[hybrid DFT (HSE06)] Ca2IrH5 in I4mm, No. 107: formation energy = -0.7 eV per atom
[PET-OMat-S (machine-learned potential)] potassium azide in R-3m, No. 166: bulk modulus = 16 GPa; vs experiment: KN3 (I4/mcm): bulk modulus = 18.6 GPa (powder, X-ray equation of state)
[hybrid DFT (HSE06)] CsBeBrCl2 in Cc, No. 9, +2.4% uniaxial strain along [100], other dimensions held: computed band gap = 6.3 eV
[HISS] VCuSe2 in P6_3mc, No. 186 (remark: doubtful: the run may have ended in a false, metastable or unconverged electronic or spin state): volume = 18 Å³ per atom
[HISS] Zn3CdBi2P2N8 in P1, No. 1, on the lattice of Zn3CdIn2P2N8: computed band gap = 2.6 eV
[PBEsol+U] MgVO3 in Cmcm, No. 63, -2% uniaxial strain along [001]: magnetic moment = 0.2 μB per atom
[DFT (LDA)] MgS in P42/mnm (remark: without LO-TO splitting): highest zone-center phonon = 377 cm⁻¹; vs experiment: MgS (Fm-3m): highest zone-centre phonon = 240 cm⁻¹ (infrared spectroscopy)
[DFT (r2SCAN)] Sr2SiF8 in C2/m, No. 12, +2% uniaxial strain along [001]: volume = 14 Å³ per atom
[hybrid DFT (HSE06)] Cs2RbAsF6 in Fm-3m, No. 225: computed smallest direct gap = 5.843 eV
[hybrid DFT (HSE06)] BeZn3S2Se2 in Amm2, No. 38: computed band gap = 3.2 eV
[HISS] LaPt2CuSi2 in P-3m1: computed band gap = 0.0 eV
[DFT (PBEsol)] NaHg2AlS4 in I-42m: formation energy = -0.7 eV per atom
[PBEsol+DMFT] HfMo2PtS8 in C2/m: largest lasting moment of a d shell in the paramagnet = 0.417 μB, largest instantaneous moment of a d shell = 1.840 μB, mass enhancement of the quasiparticles = 1.255
[DFT (PBEsol)] LiBSe2 in I-42d, No. 122 (remark: without LO-TO splitting): highest zone-center phonon = 613 cm⁻¹
[SCAN+rVV10] Sr2HfZrO6 in Cm, No. 8: volume = 15 Å³ per atom
[HISS] Hf2ZrGa3 in Cmmm, No. 65, +2.25% biaxial strain in the (001) plane: density of states within about 0.2 eV of the Fermi level = 0.531 states/eV per atom, energy relative to the unstrained cell = 12.02 meV/atom, mean in-plane stress, positive in tension = 4.453 GPa
[TASK] Lu2Zr2O7 in C2/m, No. 12 (remark: doubtful): electron effective mass = 1.88 electron masses
[SOGGA11] Cd3HgSTe3 in P3m1: electron effective mass = 0.11 electron masses
[DFT (LDA)] CrMoNi8 in P4/m, No. 83: volume = 11 Å³ per atom
[DFT (LDA)] HfRu3B in Pm-3m: density of states within about 0.2 eV of the Fermi level = 0.550 states/eV per atom
[hybrid DFT (HSE06)] Cr3MnAl2 in P4mm: volume = 12 Å³ per atom
[hybrid DFT (HSE06)] Pb3SO4I2 in Amm2: electron effective mass = 0.43 electron masses
[DFT (r2SCAN)] silicon carbide in Imm2, No. 44, at 16 GPa: lowest optical phonon at the zone centre (negative if imaginary) = 319.5 cm⁻¹
[SevenNet-0 (machine-learned potential)] CuSc2O in R3m, No. 160, +3% biaxial strain in the (0001) plane: volume = 14 Å³ per atom
[DFT (LDA)] Pb4HgS3Se2 in I4mm, No. 107: formation energy = -0.5 eV per atom
[DFT (PBEsol)] ScPd2InGa2 in P-3m1, No. 164: lowest optical phonon at the zone centre (negative if imaginary) = 61.42 cm⁻¹
[SG4] La2CuAl3 in P3m1: density of states within about 0.2 eV of the Fermi level = 0.719 states/eV per atom
[DFT (LDA)] SnPb3Ge4 in P3m1, No. 156: bulk modulus = 48 GPa
[DFT (r2SCAN)] HfZr2TiO8 in Pm, No. 6: lowest optical phonon at the zone centre (negative if imaginary) = 15.29 cm⁻¹, mean electronic relative permittivity = 3.185, long-wavelength refractive index (mean over directions) = 1.785
[DFT (PBEsol)] Sr2CdO3 in I4/mmm, No. 139 (remark: without LO-TO splitting): highest zone-center phonon = 482 cm⁻¹
[DFT (LDA)] In4Se3S in R3m, No. 160 (remark: without LO-TO splitting): highest zone-center phonon = 268 cm⁻¹
[DFT (PBEsol)] Cd2SnSiN4 in I-4, No. 82, on the lattice of Zn2SnSiN4 (remark: without LO-TO splitting): highest zone-center phonon = 947 cm⁻¹